Calculated properties

Task: estimate the MACE-MPA-0 (machine-learned potential) result for Ti₆PtIn (Pm3̄, No. 200) (at 6 GPa).
Answer: mean atomic volume 16.1 Å³ per atom

Task: estimate the DFT (LDA) result for ordered Pb₂SnS₁.₅Se₁.₅ (Cm, No. 8) (-1.5% biaxial strain in the (100) plane).
Answer: strain energy per atom 2.921 meV/atom and direction-averaged in-plane stress σip (positive for tension) -1.183 GPa

Q: What does PBEsol+SOC give for Ba₂UCrO₆ (P4/mmm, No. 123) (P4/mmm order with 33% unlike pairs)?
A: The largest local magnetic moment (spin contribution) is 2.712 μ_B, the largest absolute orbital contribution to an atom's magnetic moment is 0.885 μ_B and the total energy with respect to the Fm3̄m-ordered phase is 82.08 meV/atom.

Q: What does DFT-HSE06 give for ordered Sc₀.₅Al₀.₂₅Ga₀.₂₅N (Pm, No. 6) (at 5 GPa)?
A: The calculated VBM–CBM gap is 2.83 eV.

Q: What does HSE03 give for TaMoCr₂C₂ (Pm, No. 6)?
A: The calculated VBM–CBM gap is 0.00 eV.

Task: estimate the DFT (LDA) result for Co₃BSn (Pm3̄m, No. 221).
Answer: mean atomic volume 10.9 Å³ per atom

Q: What does DFT-PBEsol give for Sc₂AsSe (Pmmn, No. 59)?
A: The lowest zone-center optical phonon frequency (negative if imaginary) is 87.68 cm^-1.

Q: What does HISS give for AuAlSiSe₄ (I4̄, No. 82)?
A: The calculated smallest direct gap is 3.085 eV, the directionally averaged hole effective mass (harmonic mean) is 0.915 mₑ, the G_VRH is 25.36 GPa, the Young's modulus (Voigt–Reuss–Hill average) is 63.75 GPa, the elastic modulus C11 is 64.49 GPa and the elastic modulus C12 is 28.23 GPa.

Task: estimate the optB88-vdW result for Ca₂Rh (I4/mmm, No. 139).
Answer: calculated VBM–CBM gap 0.00 eV

Task: estimate the optPBE-vdW result for LaRhAuGa₂ (P4/nmm, No. 129).
Answer: mean atomic volume 20.6 Å³ per atom

Task: estimate the r2SCAN-L result for cubic strontium stannate.
Answer: mean atomic volume 13.5 Å³ per atom
Measurements on SrSnO3 (Pnma) find a volume of 13.07 Å³/atom (diffraction).

Task: estimate the GFN1-xTB (tight binding) result for ScB₄As₅ (I4̄, No. 82).
Answer: Debye temperature from elastic constants 335.5 K